As measured, Ti (P63/mmc) has a bulk modulus of 107 GPa (hcp, polycrystal). At the BLYP level, α-Ti shows an incompressibility of 106 GPa.
When KMgF3 (Pm-3m) is measured, the C44 is 49.83 GPa. According to rVV10, perovskite KMgF$_3$ has a c$_{33}$ of 139 GPa, a c$_{44}$ of 46.0 GPa and a c$_{66}$ of 46.0 GPa.
According to HSEsol, BaGa4Se7 (space group Pc) has a heat of formation of -1.02 eV per atom.
According to r2SCAN meta-GGA, La$_2$Ti$_2$O$_7$ (space group P2$_1$, no. 4) has an atomization energy per atom of 7.01 eV per atom.
According to HSE06 hybrid DFT, Fe$_3$Al$_2$Si$_4$ (space group Cmcm, no. 63) has a net spin moment of 0.00 μB per atom.
As measured, ZrPd3 (P63/mmc) has a = 5.612, c = 9.235 Å. According to HSE06+D3, D024 ZrPd$_3$ has an a-axis length of 5.543 angstrom and a c-axis length of 9.117 angstrom.
According to r2SCAN+D3, phenakite-type Li$_2$MoO$_4$ has a longitudinal sound velocity of 4.81 km/s, a shear sound velocity of 2.38 km/s and a Debye temperature (Θ$_D$) of 333 K.
Experimentally, CdO (Fm-3m) has a volume of 12.94 Å³/atom (diffraction). According to PET-MAD (a learned potential that was trained on r2SCAN), at its own relaxed structure and not DFT's, B1 CdO has an atomic volume of 13.0 Å3/atom.
According to vdW-DF-cx, spinel MnCr$_2$S$_4$ (space group Fd-3m, no. 227) has a longitudinal sound velocity of 5.71 km/s, a shear sound velocity of 2.91 km/s and a Debye temperature (Θ$_D$) of 372 K.
Experiment gives PdSe2 (Pbca) a volume of 21.20 Å³/atom (diffraction). According to revPBE, orthorhombic PdSe$_2$ (remark: it relaxed far from the starting structure) has an atomic volume of 40.2 Å3/atom.
At the HSE06+D3 level, sylvanite AgAuTe$_4$ shows an isotropic shear modulus of 26.3 GPa, an isotropic modulus of elasticity E of 66.1 GPa, a polycrystalline Poisson's ratio ν of 0.258, a c$_{11}$ of 76.3 GPa, a c$_{12}$ of 36.9 GPa and a c$_{13}$ of 27.9 GPa.
At the BLYP level, cubic RbBH4 (space group F-43m) shows a c$_{33}$ of 21.9 GPa, a c$_{44}$ of 5.1 GPa and a c$_{66}$ of 5.1 GPa.